DFT results

At the PET-OMat-S (machine-learned potential) level, MgZnBiSbN₄ [Pc, no. 7] (under biaxial strain of -1% in the (001) plane) shows an atomic volume of 15.1 Å3/atom.

At the PET-OMat-S (machine-learned potential) level, BaFe₃O₄ [Cmmm, no. 65] (remark: doubtful: it relaxed to a cell whose proportions differ from the given one's by over 8%) shows an atomic volume of 16.3 Å3/atom.

According to MS0, PtPd₃ [Cmmm, no. 65] has an atomic volume of 14.5 Å3/atom.

At the GGA-PBEsol level, ordered Hf₀.₅Ti₀.₅Si₂C₃ [Cm, no. 8] shows an atomic volume of 11.6 Å3/atom.

At the optPBE-vdW level, Ca₂Ag₅Al₂ [P4/mmm, no. 123] shows an atomic volume of 21.4 Å3/atom.

At the r²SCAN level, Rb₃RhO₄ [I4/mmm, no. 139] shows an atomic volume of 19.6 Å3/atom.

At the SevenNet-0 (machine-learned potential) level, Sr₂ZrNbO₆ [C2/m, no. 12] shows an atomic volume of 14.0 Å3/atom.

According to r²SCAN, Fe [Fm-3m] (remark: doubtful) has an atomic volume of 12.1 Å3/atom. In experiments on it, the volume is 11.58 Å³/atom (diffraction).

At the HSE level, LaIr2In2 [I4/mmm] shows an atomic volume of 22.1 Å3/atom.

According to GGA-PBEsol, ScLiO₂ [P6₃/mmc, no. 194] has an atomic volume of 12.3 Å3/atom.

According to GGA-PBEsol, KNa₂AsO₄ [I4̄2m, no. 121] has an atomic volume of 15.1 Å3/atom.

According to GGA-PBEsol, Ag2I4BrCl [Pm] has an atomic volume of 34.1 Å3/atom.

According to r2SCAN+rVV10, ordered In₀.₅Al₁.₅S₀.₅Te₂.₅ [Cm, no. 8] has an atomic volume of 30.1 Å3/atom.

According to SevenNet-l3i5 (machine-learned potential), Co4PtSi5 [P4/m] has an atomic volume of 11.4 Å3/atom.

According to r²SCAN, Pb₃CdSSe₃ [Cm, no. 8] has an atomic volume of 27.1 Å3/atom.

According to GGA-PBEsol, ScRhIn5 [P4/mmm] (+1% uniaxial strain along [100]) has an atomic volume of 21.4 Å3/atom.

At the r2SCAN+rVV10 level, TiCoPtAl [F4̄3m, no. 216] ([001] axis strained uniaxially by +1.2%) shows an atomic volume of 13.9 Å3/atom.

At the SG4 level, Pt₅CuSi [P4/mmm, no. 123] shows an atomic volume of 14.7 Å3/atom.

According to MEAM (force field), Co₃Ni₄ [I4/mmm, no. 139] (at 2 GPa) has an atomic volume of 10.9 Å3/atom.

At the GGA-PBEsol level, Ba₂PbTiO₆ [Fm3̄m, no. 225] (under biaxial strain of +3% in the (001) plane) shows an atomic volume of 14.6 Å3/atom.

According to LDA, Pt3O8 [R-3] (+1% biaxial strain in the (0001) plane) has an atomic volume of 10.3 Å3/atom.

At the optPBE-vdW level, Ni4Rh [I4/m] shows an atomic volume of 11.8 Å3/atom.

According to rVV10, WMo₂TiSe₈ [P3m1, no. 156] has an atomic volume of 21.7 Å3/atom.

At the r²SCAN level, ordered Ga₀.₈₇₅Al₀.₁₂₅As₀.₂₅Sb₀.₇₅ [Pm, no. 6] (under biaxial strain of +0.8% in the (001) plane) shows an atomic volume of 27.6 Å3/atom.

At the EAM (force field) level, Ni₇Pd₂ [P6̄2m, no. 189] shows an atomic volume of 12.2 Å3/atom.

According to r²SCAN, Ca₃HfCrO₇ [I4mm, no. 107] has an atomic volume of 12.7 Å3/atom.

At the MACE-MPA-0 (machine-learned potential) level, BAl₄N₂P₃ [I4̄m2, no. 119] shows an atomic volume of 14.2 Å3/atom.

At the SevenNet-0 (machine-learned potential) level, Sc₃N [R3̄c, no. 167] (under biaxial strain of -0.5% in the (101̄0) plane) shows an atomic volume of 18.4 Å3/atom.

According to r²SCAN, BaGd₂Se₃ [C2/m, no. 12] (under biaxial strain of +1.6% in the (100) plane) has an atomic volume of 28.4 Å3/atom.

At the r²SCAN level, SrCuSeF [P4/nmm] (+1.5% biaxial strain in the (001) plane) shows an atomic volume of 18.4 Å3/atom. In the lab, unstrained SrCuSeF (P4/nmm) shows a volume of 18.25 Å³/atom (diffraction).

According to GGA-PBEsol, RuCo₄NiTi₂ [R3̄m, no. 166] has an atomic volume of 11.9 Å3/atom.

At the r2SCAN+rVV10 level, Sr₃Fe₂O₄I₂ [I4/mmm, no. 139] shows an atomic volume of 19.4 Å3/atom.